DFT results

DFT-r2SCAN gives Si2CGe (space group Fmm2) a lattice constant a of 3.495 Å, a lattice constant b of 8.845 Å, a lattice constant c of 8.465 Å, a density of 3.574 g/cm³, a mean distance to the nearest neighbour of 1.958 Å and a mean distance from Ge to its 2 nearest neighbours of 2.057 Å. DFT-HSE06 predicts that LaYO4 (space group Cm) has a lattice constant a of 6.662 Å, a lattice constant b of 3.956 Å, a lattice constant c of 6.463 Å, a density of 5.747 g/cm³, a mean distance to the nearest neighbour of 2.014 Å and a mean distance from Y to its 8 nearest neighbours of 2.408 Å. DFT-r2SCAN gives GeSi4 (space group C2/m) a lattice constant a of 12.86 Å, a lattice constant b of 3.879 Å, a lattice constant c of 9.496 Å, a density of 2.981 g/cm³, a mean distance to the nearest neighbour of 2.362 Å and a β of the conventional cell of 119.5 °. DFT-PBEsol gives Ba2SnGeO6 (space group P2_1) a lattice constant a of 4.245 Å, a lattice constant b of 13.62 Å, a lattice constant c of 6.031 Å, a density of 5.354 g/cm³, a mean distance to the nearest neighbour of 1.999 Å and a β of the conventional cell of 90.26 °. DFT-r2SCAN predicts that In2Al2N3As (space group Pm) (-1% biaxial strain in the (001) plane) has a lattice constant a of 5.845 Å, a lattice constant b of 3.334 Å, a lattice constant c of 6.221 Å, a density of 5.493 g/cm³, a mean distance to the nearest neighbour of 2.042 Å and a shortest distance from Al to its first shell of neighbours of 1.893 Å. DFT-r2SCAN predicts that GaAl3P2Sb2 (space group R3m) has a lattice constant a of 4.116 Å, a lattice constant c of 40.45 Å, a density of 3.828 g/cm³, a mean distance to the nearest neighbour of 2.466 Å, a shortest distance from P to its first shell of neighbours of 2.368 Å and a longest distance from P to its first shell of neighbours of 2.480 Å. DFT-PBEsol predicts that PbSb2O6-type CaSb2O6 (space group P-31m) (-3% biaxial strain in the (0001) plane) has a lattice constant a of 5.119 Å, a lattice constant c of 5.180 Å, a density of 5.362 g/cm³, a mean distance to the nearest neighbour of 2.029 Å, a shortest distance from Sb to its first shell of neighbours of 1.988 Å and a longest distance from Sb to its first shell of neighbours of 1.988 Å. Experiment gives unstrained CaSb2O6 (P-31m) a = 5.24, c = 5.022 Å (294 K, diffraction). DFT-HSE06 gives ScIn3AlN5 (space group R3m) (+2% axial strain in the [1-100] direction) a lattice constant a of 3.466 Å, a lattice constant c of 41.95 Å, a density of 5.633 g/cm³, a mean distance to the nearest neighbour of 2.062 Å, a shortest distance from Al to its first shell of neighbours of 1.875 Å and a longest distance from Al to its first shell of neighbours of 2.089 Å.